{"compound": "Mo3WS6Se2", "space_group": "Pmm2", "system": "shear strain of +3.6% between the [100] and [001] directions", "method": "PBE+D3(BJ)", "energy relative to the unstrained cell [meV/atom]": 6.253, "shear stress [GPa]": 3.099}
{"compound": "Ga3AlSb2As2", "space_group": "Cm", "method": "PBE", "formation energy [eV per atom]": -0.23}
{"compound": "AlInAsSb", "space_group": "P3m1", "system": "(10-10)-plane biaxial strain: +1.5%", "method": "PBEsol", "lowest optical phonon at the zone centre (negative if imaginary) [cm⁻¹]": 43.58}
{"compound": "MoWS4", "space_group": "P-6m2", "method": "PBE+rVV10L", "calculated band gap [eV]": 1.00, "experiment": "MoWS4 (alloy, P63/mmc): band gap 1.4 eV (photoluminescence at ambient conditions)"}
{"compound": "Ta3N5", "space_group": "Cmcm", "method": "HSE06@PBE", "calculated smallest direct gap [eV]": 2.636}
{"compound": "Ba2H3NO6", "space_group": "P-62m", "method": "PBEsol", "formation energy [eV per atom]": -1.63}
{"compound": "ZrHf3N4", "space_group": "Imm2", "system": "under uniaxial strain of +2% in the [010] direction", "method": "PBE", "volume [Å³ per atom]": 11.9}
{"compound": "wurtzite cadmium(II) sulfide", "method": "r2SCAN", "hole mass (harmonic mean over directions) [m_e]": 0.404, "melting point [K]": 1554, "experiment": "hole mass 0.8 m_e (wurtzite), melting point 1475 °C (maximum melting point)"}
{"compound": "Li2CoGeO4", "space_group": "P2/m", "system": "+2% uniaxial strain along [010], other dimensions held", "method": "rigid-ion Morse (force field)", "energy relative to the unstrained cell [meV/atom]": 3.786, "uniaxial stress, positive in tension [GPa]": 6.585}
{"compound": "layered perovskite MoSr2O4", "space_group": "I4/mmm", "method": "PBE", "remark": "doubtful: it includes the strain energy of another functional's geometry", "formation energy [eV per atom]": -2.50}
{"compound": "TeSe5", "space_group": "P1", "system": "under uniaxial strain of -2% in the [001] direction", "method": "PBEsol", "longest distance from Se to its first shell of neighbours [Å]": 2.645, "mean transverse strain [%]": 0.797}
{"compound": "Al2GaAs3", "space_group": "P3m1", "system": "using the GaAl2P3 cell parameters", "method": "PBEsol", "bulk modulus [GPa]": 115}
{"compound": "ScInO3", "space_group": "R32", "method": "r2SCAN", "remark": "doubtful: it includes the strain energy of another functional's geometry", "formation energy [eV per atom]": -2.84}
{"compound": "La2TiGaO6", "space_group": "P4/mmm", "method": "PBE", "magnetic moment [μB per atom]": 0.07}
{"compound": "Zn4SSe2Te", "space_group": "Pmm2", "system": "under uniaxial strain of +2% in the [100] direction", "method": "PBE", "electron effective mass [electron masses]": 0.11}
{"compound": "Sn3SiC2", "space_group": "P3m1", "method": "rVV10", "volume [Å³ per atom]": 19.8}